We ran SevenNet-l3i5 (machine-learned potential) on HfGeO<sub>4</sub> (hafnium germanate) (I-4m2, #119) (remark: without LO-TO splitting) and found that its highest optical phonon frequency at Γ is 699 1/cm.
When B2 NiGa (Pm-3m, #221) (-2% (110) biaxial strain) is calculated with SevenNet-0 (machine-learned potential) (remark: without LO-TO splitting), the highest optical phonon frequency at Γ is 232 1/cm.
We ran MACE-MPA-0 (machine-learned potential) on Ba<sub>2</sub>TiPbO<sub>6</sub> (P4/mmm, #123) (remark: without LO-TO splitting) and found that its highest optical phonon frequency at Γ is 643 1/cm.
When BaSrZrPbO<sub>6</sub> (Pmmm, #47) is calculated with rVV10+U (remark: without LO-TO splitting), the highest optical phonon frequency at Γ is 725 1/cm.
We ran GGA-PBE on Ba<sub>2</sub>AlTaO<sub>6</sub> (barium aluminum tantalate) (P4/mmm, #123) (remark: without LO-TO splitting) and found that its highest optical phonon frequency at Γ is 675 1/cm.
We ran GGA-PBEsol on YTaO<sub>4</sub> (yttrium tantalate) (Cmmm, #65) (remark: without LO-TO splitting) and found that its highest optical phonon frequency at Γ is 803 1/cm. As measured, YTaO4 (C2/c) has a highest zone-centre phonon of 825 cm⁻¹ (powder, Raman at room temperature).
When Ru (ruthenium) (+0.5% (0001) biaxial strain) is calculated with GFN1-xTB (tight binding) (remark: without LO-TO splitting), the highest optical phonon frequency at Γ is 201 1/cm.
When NiCu<sub>5</sub>Al<sub>2</sub> (R-3m, #166) is calculated with EAM (force field) (remark: without LO-TO splitting), the highest optical phonon frequency at Γ is 284 1/cm.
When a sheet of ZrS2 (-1% biaxial strain in its plane) is calculated with GGA-PBE (remark: without LO-TO splitting), the highest optical phonon frequency at Γ is 341 1/cm.
When ScAlSb<sub>2</sub> (P3m1, #156) is calculated with LDA (remark: without LO-TO splitting), the highest optical phonon frequency at Γ is 295 1/cm.
When GeTi<sub>2</sub>O<sub>6</sub> (C222, #21) is calculated with MACE-MPA-0 (machine-learned potential) (remark: without LO-TO splitting), the highest optical phonon frequency at Γ is 925 1/cm.
We ran MACE-MPA-0 (machine-learned potential) on Mg<sub>4</sub>VN<sub>4</sub> (P-43m, #215) (remark: without LO-TO splitting) and found that its highest optical phonon frequency at Γ is 578 1/cm.
We ran GGA-PBE on CuIrAl (Pmmm) (remark: without LO-TO splitting) and found that its highest optical phonon frequency at Γ is 396 1/cm.
We ran GGA-PBE on InP (indium phosphide) (-1% (001) biaxial strain) (remark: without LO-TO splitting) and found that its highest optical phonon frequency at Γ is 288 1/cm. Experimentally, unstrained InP (zinc blende, F-43m) has a highest zone-centre phonon of 302 cm⁻¹ (confocal micro-Raman).
When alpha-cristobalite germanium dioxide is calculated with GGA-PBE (remark: without LO-TO splitting), the highest optical phonon frequency at Γ is 889 1/cm. In experiments on GeO2 (rutile-type, P42/mnm), the highest zone-centre phonon is 873 cm⁻¹ (300 K, micro-Raman spectroscopy).
When TaAlB<sub>4</sub> (Pmmm, #47) is calculated with GGA-PBE (remark: without LO-TO splitting), the highest optical phonon frequency at Γ is 955 1/cm.
We ran MACE-MPA-0 (machine-learned potential) on CoPtSi<sub>4</sub> (I4<sub>1</sub>/amd, #141) (remark: without LO-TO splitting) and found that its highest optical phonon frequency at Γ is 365 1/cm.
We ran bond-order (force field) on GaAs (gallium arsenide) (+3% shear deformation between [110] and [001]) (remark: without LO-TO splitting) and found that its highest optical phonon frequency at Γ is 306 1/cm. As measured, unstrained GaAs (F-43m) has a highest zone-centre phonon of 268.2 cm⁻¹ (far-infrared ellipsometry).
We ran GGA-PBEsol on TiSiC2 (P3m1) (remark: without LO-TO splitting) and found that its highest optical phonon frequency at Γ is 721 1/cm.
When ordered Zr<sub>0.5</sub>Ti<sub>0.5</sub>O<sub>2</sub> (I-4m2, #119) (+3% axial strain in the [001] direction) is calculated with CHGNet 0.3.0 (machine-learned potential) (remark: without LO-TO splitting), the highest optical phonon frequency at Γ is 606 1/cm. When unstrained Zr0.5Ti0.5O2 (alloy, Pbcn) is measured, the highest zone-centre phonon is 799 cm⁻¹ (Raman spectroscopy).
When rocksalt zirconium nitride (+1.5% (110) biaxial strain) is calculated with r²SCAN (remark: without LO-TO splitting), the highest optical phonon frequency at Γ is 481 1/cm.
When Co<sub>3</sub>Au<sub>3</sub>Al<sub>2</sub> (Fmmm, #69) is calculated with MACE-MPA-0 (machine-learned potential) (remark: without LO-TO splitting), the highest optical phonon frequency at Γ is 272 1/cm.
When WSnO<sub>4</sub> (P4/mmm, #123) is calculated with GGA-PBE (remark: without LO-TO splitting), the highest optical phonon frequency at Γ is 574 1/cm. Experimentally, WSnO4 (Pnna) has a highest zone-centre phonon of 778 cm⁻¹ (powder, micro-Raman spectroscopy).
When a free-standing 2D crystal of InSbSeTe<sub>2</sub> is calculated with GGA-PBEsol (remark: without LO-TO splitting), the highest optical phonon frequency at Γ is 184 1/cm.